{"formula": "La4NiPt3Zn2", "sg": "Cm", "xc": "DFT-PBEsol", "V/N [A^3/atom]": 21.5}
{"formula": "Mg4ZnO5", "sg": "Immm", "xc": "rigid-ion Morse (force field)", "V/N [A^3/atom]": 9.4}
{"formula": "Nb5W", "sg": "Cmmm", "xc": "HSEsol", "V/N [A^3/atom]": 17.1}
{"formula": "Mg2Zn3S4Se", "sg": "R3m", "xc": "DFT-r2SCAN", "V/N [A^3/atom]": 21.4}
{"formula": "CaSn4S5", "sg": "Immm", "xc": "DFT-HSE06", "V/N [A^3/atom]": 24.5}
{"formula": "ZrNbGe2Sb2", "sg": "P4mm", "case": "-1% biaxial strain in the (001) plane", "xc": "DFT (LDA)", "V/N [A^3/atom]": 19.1}
{"formula": "HfZrTa2Ge2", "sg": "I4mm", "case": "ε_[110] = +1%, uniaxial", "xc": "r2SCAN+SOC", "V/N [A^3/atom]": 18.5}
{"formula": "Mg2STe", "sg": "I-42d", "xc": "PET-OMAD-S+D3(BJ) (machine-learned potential)", "V/N [A^3/atom]": 26.4}
{"formula": "In4P2AsSb", "sg": "P3m1", "xc": "CHGNet 0.3.0 (machine-learned potential)", "V/N [A^3/atom]": 29.3}
{"formula": "BaGeAs2O8", "sg": "C2/m", "case": "biaxially strained by -1% in the (001) plane", "xc": "PET-MAD-S 1.6 (machine-learned potential)", "V/N [A^3/atom]": 13.8}
{"formula": "FePtNi", "sg": "I4mm", "case": "biaxially strained by +2.4% in the (110) plane", "xc": "DFT-PBEsol", "V/N [A^3/atom]": 12.7}
{"formula": "BaO", "sg": "P63mc", "xc": "rev-vdW-DF2", "V/N [A^3/atom]": 25.5}
{"formula": "half-Heusler NbIrGe", "measured": "NbIrGe (Pnma): volume 15.52 Å³/atom (diffraction)", "xc": "DFT (LDA)", "V/N [A^3/atom]": 17.4}
{"formula": "V2B3", "sg": "Cmcm", "measured": "volume 8.41 Å³/atom (diffraction)", "xc": "DFT-r2SCAN", "V/N [A^3/atom]": 8.2}
{"formula": "Ti2N", "sg": "P63/mmc", "measured": "Ti2N (I41/amd): volume 12.58 Å³/atom (diffraction)", "xc": "HSE12s+SOC", "V/N [A^3/atom]": 12.4}
{"formula": "MgTl2SiTe4", "sg": "I-42m", "case": "-3% uniaxial strain along [100]", "xc": "DFT-r2SCAN", "V/N [A^3/atom]": 32.1}
{"formula": "AgMgSn", "sg": "I4mm", "xc": "DFT (LDA)", "V/N [A^3/atom]": 20.1}
{"formula": "TiIr2Zn", "sg": "P4/mmm", "xc": "DFT-PBEsol", "V/N [A^3/atom]": 13.9}
{"formula": "SrPbSO6", "sg": "P312", "xc": "DFT-r2SCAN", "V/N [A^3/atom]": 13.4}
{"formula": "Sn4SSeTe2", "sg": "R-3m", "case": "at 1.5 GPa", "xc": "DFT-PBEsol", "V/N [A^3/atom]": 27.1}
{"formula": "Fe7Pd", "sg": "Im-3m", "xc": "DFT-r2SCAN", "V/N [A^3/atom]": 12.3}
{"formula": "VRh", "sg": "P2/m", "case": "+2% biaxial strain in the (001) plane", "measured": "unstrained VRh (P4/mmm): volume 13.58 Å³/atom (diffraction)", "xc": "DFT-PBEsol", "V/N [A^3/atom]": 13.5}
{"formula": "alpha-PtO2", "sg": "P-3m1", "xc": "HSE06+D3", "V/N [A^3/atom]": 11.7}
{"formula": "GaSb", "case": "biaxially strained by +0.8% in the (111) plane", "xc": "DFT-PBEsol", "V/N [A^3/atom]": 28.9}
{"formula": "KCaI2Br", "sg": "P1", "xc": "DFT-r2SCAN", "V/N [A^3/atom]": 42.3}
{"formula": "LuWO4", "sg": "P2/c", "case": "at 10 GPa", "xc": "PET-OMAD-S (machine-learned potential)", "V/N [A^3/atom]": 11.2}
{"formula": "Sr3CaBr8", "sg": "I4/mmm", "case": "ε_[001] = +3%, uniaxial", "xc": "WC", "V/N [A^3/atom]": 31.8}
{"formula": "HfNbSn", "sg": "Fmm2", "xc": "DFT-r2SCAN", "V/N [A^3/atom]": 20.3}
{"formula": "ZnTl2SnSb4", "sg": "I-42m", "xc": "DFT-r2SCAN", "V/N [A^3/atom]": 34.4}
{"formula": "B1 AgCl", "case": "ε_[111] = -1.6%, uniaxial", "measured": "unstrained AgCl (Fm-3m): volume 21.33 Å³/atom (diffraction)", "xc": "DFT-PBEsol", "V/N [A^3/atom]": 20.2}
{"formula": "HfZrTiTe6", "sg": "P3m1", "xc": "rVV10", "V/N [A^3/atom]": 30.2}
{"formula": "arsenopyrite-type FeAsSe", "xc": "PET-MAD-S 1.6 (machine-learned potential)", "V/N [A^3/atom]": 15.7}